DFT results

Compound; Method; Calculated density [g/cm³]; Nearest-neighbor distance averaged over all atoms [Å]; Unit-cell parameter a [Å]; Unit-cell parameter c [Å]; Mean distance between the strontium site and the 4 closest atoms [Å]; measured
tetragonal SrMoO4; r2SCAN+rVV10; 4.768; 1.905; 5.385; 11.89; 2.563; density = 4.662 g/cm³ (298 K), a = 5.396, c = 12.025 Å